DFT results

Q: What does PBE+D2 give for an isolated sheet of 3R-MoSSe [No. 160] (1-layer-thick film) (remark: doubtful)?
A: The ionization potential is 6.00 eV.

Q: What does GGA-PBEsol give for zinc germanium nitride [No. 156]?
A: The computed band gap is 0.00 eV.
When ZnGeN2 (orthorhombic, Pna21) is measured, the band gap is 3.3 eV (direct).

Task: estimate the PBE+D4 result for the (100) ordered CdS0.6Te0.4 surface [No. 119] (8.8 Å thick) (remark: doubtful: it includes the strain energy of another functional's geometry).
Answer: surface energy 0.42 J/m²

Q: What does HSE give for an Al substitutional on Ge (Al_{Ge}) in a sheet of germanium monoselenide (25% Al doping) (remark: doubtful: the step to a band edge, which was taken from another method's bands, may not hold here)?
A: The computed gap between filled and empty levels is 0.000 eV.

Task: estimate the GGA-PBE result for the (100) Pb2Si3C5 surface [No. 5] (11.2 Å thick).
Answer: electron affinity 3.09 eV

Task: estimate the PBE+D3 result for a Ga substitutional on Si (Ga_{Si}) in La2Si3O9 [No. 176] (1/6 substitution) (remark: doubtful: the moment doesn't fit the electron count, so bands are partly filled on this k-mesh).
Answer: net spin moment of the cell 0.574 μB and largest spin moment on one atom 0.109 μB

Q: What does GGA-PBE give for PdPtSn8 [No. 21]?
A: The volume is 24.7 Å³ per atom.

Task: estimate the r²SCAN result for the neutral Te vacancy (V_{Te}) (4-fold site) in AgCrTe2 [No. 160] (28 atoms per supercell, pure elements as reference) (remark: doubtful: it includes the strain energy of another functional's geometry).
Answer: formation energy 2.41 eV

Task: estimate the GGA-PBE result for the (100) TaMoN surface [No. 129] (6.2 Å thick).
Answer: work function 3.83 eV

Q: What does PBE+D3(BJ) give for cubic strontium stannate [No. 221]?
A: The volume is 13.9 Å³ per atom.
Experiment gives SrSnO3 (Pnma) a volume of 13.13 Å³/atom (diffraction).

Task: estimate the GGA-PBE result for the (110) SnSeS surface [No. 74] (10.8 Å thick).
Answer: mean distance to the nearest neighbour 2.596 Å, distance between the film's outermost nuclei 8.907 Å and shortest distance between two atoms 2.504 Å

Task: estimate the GGA-PBE result for CoAgAs4 [No. 14].
Answer: lattice constant a 6.041 Å, lattice constant b 5.995 Å, lattice constant c 5.990 Å, density 7.143 g/cm³, mean distance to the nearest neighbour 2.401 Å and β of the conventional cell 90.27 °

Task: estimate the PET-OMAD-S (machine-learned potential) result for the (110) zinc-blende boron arsenide surface (8.5 Å thick).
Answer: surface energy 1.62 J/m²

Task: estimate the GGA-PBE result for Mn3Co3S2O4 [No. 12] (remark: doubtful: it includes the strain energy of another functional's geometry).
Answer: formation energy -0.62 eV per atom

Task: estimate the GGA-PBEsol result for a Ga substitutional on Zn (Ga_{Zn}) in ordered Cd0.5Zn0.5S [No. 160] (1/7 substitution).
Answer: substitution energy 1.20 eV

Task: estimate the PET-OMat-S (machine-learned potential) result for RhCu2Ag [No. 10].
Answer: transverse speed of sound in a polycrystal 2.188 km/s and elastic Debye temperature 303.9 K

Task: estimate the PBE+D3(BJ) result for a Pb substitutional on Au (Pb_{Au}) in AuSbTe2 [No. 160] (1/7 substitution).
Answer: lattice constant a 4.172 Å, lattice constant c 21.68 Å, mean distance from the doped site to its 6 nearest neighbours 3.086 Å and change in volume per atom 2.623 %

Q: What does PBEsol+D3 give for a sheet of In2SeS [P-3m1] (1 layer) (remark: doubtful)?
A: The ionization potential is 6.11 eV.

Q: What does r2SCAN+D3(BJ) give for an In substitutional on Sn (In_{Sn}) in ZrSnSe4 [No. 164] (1/4 substitution) (remark: doubtful)?
A: The lattice constant c is 12.43 Å.

Q: What does r²SCAN give for a Zn substitutional on Tl (Zn_{Tl}) in Tl3SbTe3 [No. 160] (16.7% Zn doping) (remark: doubtful)?
A: The lattice constant a is 10.99 Å.

Q: What does GGA-PBE give for TiCo6Si5Ge [No. 187]?
A: The volume is 12.0 Å³ per atom.

Q: What does PET-OMat-S (machine-learned potential) give for the neutral Zn vacancy (V_{Zn}) in ordered ZnS0.5Se0.5 [No. 115] (32-atom supercell at +3% equibiaxial strain parallel to (001), pure elements as reservoirs)?
A: The formation energy is 3.57 eV.

Q: What does GGA-PBE give for ordered Zn0.5Cd0.5Ge0.5Si0.5O3 [No. 146] (remark: doubtful)?
A: The lattice constant c is 14.76 Å and the mean distance from Zn to its 3 nearest neighbours is 1.987 Å.

Q: What does PET-MAD-S 1.6 (machine-learned potential) give for ZrTiN2 [P4/mmm]?
A: The formation energy is -1.91 eV per atom.